Calculated properties

| Formula | Symmetry | Case | Functional | Volume [Å³/atom] | experimental value |
|---|---|---|---|---|---|
| rutile-type F2V | - | - | PBE | 13 | volume 12.44 Å³/atom (diffraction) |
| 2H-S2W | - | - | rev-vdW-DF2 | 18 | volume 17.68 Å³/atom (diffraction) |
| pyrite-type PtSb2 | No. 205 | biaxially strained by +3% in the (001) plane | PET-OMat-S (machine-learned potential) | 24 | unstrained PtSb2 (Pa-3): volume 22.28 Å³/atom (diffraction) |
| NbO8Ti2W | No. 6 | biaxially strained by -0.5% in the (001) plane | PET-OMat-S (machine-learned potential) | 11 | - |
| Sn2Si2CGe3 | R3m | -3% biaxial strain in the (0001) plane | GFN1-xTB (tight binding) | 21 | - |
| CdHgSTe | P4/mmm | - | PBE | 25 | - |
| MoSeTe | No. 187 | uniaxial strain ∥ [1-100]: +0.75% | optB88-vdW | 24 | - |
| Hf4ZrNbN6 | P3m1 | - | PET-OMat-S (machine-learned potential) | 12 | - |